revPBE+D3 predicts that Re$_{4}$Si$_{7}$ (Cm, No. 8) has a formation energy of -0.60 eV per atom.
Measurements on ThS (Fm-3m) find a formation enthalpy of -399.6 kJ/mol (cubic, 298 K). r2SCAN+D4 gives rock-salt ThS a formation energy of -2.08 eV per atom.
r2SCAN predicts that foordite SnNb$_{2}$O$_{6}$ has a formation energy of -2.59 eV per atom.
LDA gives Hf$_{3}$Ge$_{2}$ (P4/mbm, No. 127) a volume of 17.8 Å³ per atom.
HSE06 predicts that NaBa$_{4}$Sb$_{3}$O$_{12}$ (Im$\bar{3}$m, No. 229) (remark: of the electrons alone, at long wavelengths) has a refractive index of 1.95 and a birefringence of 0.000.
When Zr5Pb3 (P63/mcm) is measured, a = 8.529, c = 5.864 Å (D8_8). RPBE gives Zr$_{5}$Pb$_{3}$ (P6$_{3}$/mcm, No. 193) a lattice constant a of 8.719 Å and a lattice constant c of 5.921 Å.
PBEsol+U gives lawrencite (FeCl$_{2}$) (remark: on the crystal relaxed again in that, with a U of 3.5 eV on Fe; relaxed again into space group R-3m) an electronic permittivity of 3.41.
Measurements on Nb3Pb (Pm-3n) find a formation enthalpy of -41.6 kJ/mol (high-temperature direct synthesis calorimetry). LDA predicts that A15 Nb$_{3}$Pb has a formation energy of 0.06 eV per atom.
r2SCAN predicts that SbSeI (Pnma, No. 62) has a cohesive energy of 2.47 eV per atom.
r2SCANh gives ilmenite FeTiO$_{3}$ (R$\bar{3}$, No. 148) (remark: in its own antiferromagnetic order) a magnetic moment of 0.00 μB per atom.
As measured, CuGaS2 (I-42d) has a band gap of 2.43 eV (chalcopyrite, 300 K). DD-r2SCANH with spin-orbit coupling predicts that chalcopyrite CuGaS$_{2}$ (r2SCAN-optimized structure) has a computed least direct gap of 2.23 eV.
r2SCAN0 predicts that RbAuI$_{3}$ (C2/m, No. 12) has a formation energy of -0.84 eV per atom.